Calculated properties

## Sc2YBN4 (I-4m2)
PET-OMAD-S (machine-learned potential) results
remark: without LO-TO splitting
maximum zone-center phonon frequency (no LO-TO splitting): 778 1/cm

## Al2CuAg (P2/m), +2.4% biaxial strain in the (001) plane, other dimensions held
EAM (force field) results
remark: doubtful: it relaxed to a cell whose proportions differ from the given one's by over 8%; without LO-TO splitting
maximum zone-center phonon frequency (no LO-TO splitting): 292 1/cm

## Ti2CoMnO6 (R3)
MACE-MPA-0 (machine-learned potential) results
remark: not the ground state; without LO-TO splitting
maximum zone-center phonon frequency (no LO-TO splitting): 747 1/cm

## Li3PS4 (I-42m), -1% uniaxial strain along [110]
PET-OMat-S (machine-learned potential) results
remark: without LO-TO splitting
maximum zone-center phonon frequency (no LO-TO splitting): 520 1/cm

## NiAg3 (I4/mmm)
PBE results
remark: without LO-TO splitting
maximum zone-center phonon frequency (no LO-TO splitting): 186 1/cm

## SnTiCu2O6 (R3)
SevenNet-0 (machine-learned potential) results
remark: without LO-TO splitting
maximum zone-center phonon frequency (no LO-TO splitting): 619 1/cm

## rock-salt hafnium(III) nitride (Fm-3m), +2.4% biaxial strain in the (001) plane, other dimensions held
optB88-vdW results
remark: without LO-TO splitting
maximum zone-center phonon frequency (no LO-TO splitting): 490 1/cm

## HgAg3 (Pm-3m)
LDA results
remark: without LO-TO splitting
maximum zone-center phonon frequency (no LO-TO splitting): 162 1/cm

## TaGe (F-43m)
RPBE results
remark: without LO-TO splitting
maximum zone-center phonon frequency (no LO-TO splitting): 228 1/cm

## Zr5Al2C3 (R-3m)
SevenNet-l3i5 (machine-learned potential) results
remark: without LO-TO splitting
maximum zone-center phonon frequency (no LO-TO splitting): 594 1/cm

## BiAg2SbO6 (R3)
MACE-MPA-0 (machine-learned potential) results
remark: doubtful: it relaxed to a cell whose proportions differ from the given one's by over 8%; without LO-TO splitting
maximum zone-center phonon frequency (no LO-TO splitting): 538 1/cm

## Cd3PbSe4 (R3m)
SevenNet-0 (machine-learned potential) results
remark: without LO-TO splitting
maximum zone-center phonon frequency (no LO-TO splitting): 176 1/cm

## cubic SrF2 (Fm-3m), +1% biaxial strain in the (110) plane
PBEsol results
remark: without LO-TO splitting
maximum zone-center phonon frequency (no LO-TO splitting): 283 1/cm
experiment: unstrained SrF2 (fluorite, Fm-3m): highest zone-centre phonon = 383 cm⁻¹ (300 K)

## rutile (titanium(IV) oxide), -0.75% biaxial strain in the (001) plane
GFN1-xTB (tight binding) results
remark: without LO-TO splitting
maximum zone-center phonon frequency (no LO-TO splitting): 684 1/cm
experiment: unstrained TiO2 (rutile, P42/mnm): highest zone-centre phonon = 24.78 THz (B2g mode, Raman scattering)

## VZrC2 (P4/mmm)
PET-OMat-S (machine-learned potential) results
remark: without LO-TO splitting
maximum zone-center phonon frequency (no LO-TO splitting): 698 1/cm

## Ta2WN3 (R32)
SevenNet-l3i5 (machine-learned potential) results
remark: without LO-TO splitting
maximum zone-center phonon frequency (no LO-TO splitting): 523 1/cm

## Co6TiGe3Si3 (P6mm)
PET-OMat-S (machine-learned potential) results
remark: without LO-TO splitting
maximum zone-center phonon frequency (no LO-TO splitting): 446 1/cm

## SnCu4SiO8 (C2/m)
SevenNet-0 (machine-learned potential) results
remark: without LO-TO splitting
maximum zone-center phonon frequency (no LO-TO splitting): 588 1/cm

## wurtzite gallium(III) antimonide (P63mc), -1% uniaxial strain along [11-20]
PW91 results
remark: without LO-TO splitting
maximum zone-center phonon frequency (no LO-TO splitting): 219 1/cm
experiment: unstrained GaSb (zinc blende, F-43m): highest zone-centre phonon = 225.6 cm⁻¹ (Raman scattering)

## Al2ScLaO6 (I-42m)
SevenNet-l3i5 (machine-learned potential) results
remark: without LO-TO splitting
maximum zone-center phonon frequency (no LO-TO splitting): 726 1/cm

## InGa4N5 (Imm2)
SevenNet-l3i5 (machine-learned potential) results
remark: without LO-TO splitting
maximum zone-center phonon frequency (no LO-TO splitting): 639 1/cm

## zircon-type bismuth vanadium tetraoxide, at 9 GPa
PBEsol results
remark: without LO-TO splitting
maximum zone-center phonon frequency (no LO-TO splitting): 907 1/cm
experiment: BiVO4 (I41/amd) at ambient pressure: highest zone-centre phonon = 858 cm⁻¹ (Raman)

## Al2AsSb (R3m)
LDA results
remark: without LO-TO splitting
maximum zone-center phonon frequency (no LO-TO splitting): 363 1/cm

## B2NP (R3m), -1% biaxial strain in the (0001) plane
GFN1-xTB (tight binding) results
remark: without LO-TO splitting
maximum zone-center phonon frequency (no LO-TO splitting): 963 1/cm

## CsCl-type caesium fluoride
MACE-MPA-0 (machine-learned potential) results
remark: without LO-TO splitting
maximum zone-center phonon frequency (no LO-TO splitting): 64 1/cm
experiment: CsF (Fm-3m): highest zone-centre phonon = 127 cm⁻¹ (film, far-infrared transmission)

## Li3Pd (Pm-3m)
PBE results
remark: without LO-TO splitting
maximum zone-center phonon frequency (no LO-TO splitting): 439 1/cm

## SnSe, sheet, +1% biaxial strain in its plane
PBEsol results
remark: without LO-TO splitting
maximum zone-center phonon frequency (no LO-TO splitting): 202 1/cm

## W4TaHf (F-43m)
SevenNet-l3i5 (machine-learned potential) results
remark: without LO-TO splitting
maximum zone-center phonon frequency (no LO-TO splitting): 249 1/cm

## In6BAs7 (R3m)
GFN1-xTB (tight binding) results
remark: without LO-TO splitting
maximum zone-center phonon frequency (no LO-TO splitting): 574 1/cm

## hexagonal trisodium bismuthide (P63/mmc)
PBEsol+D4 results
remark: without LO-TO splitting
maximum zone-center phonon frequency (no LO-TO splitting): 187 1/cm

## half-Heusler MgAuSn (F-43m), at 4.5 GPa
PBE results
remark: without LO-TO splitting
maximum zone-center phonon frequency (no LO-TO splitting): 220 1/cm

## Al3In3PAs5 (P3m1)
PET-OMAD-S (machine-learned potential) results
remark: without LO-TO splitting
maximum zone-center phonon frequency (no LO-TO splitting): 418 1/cm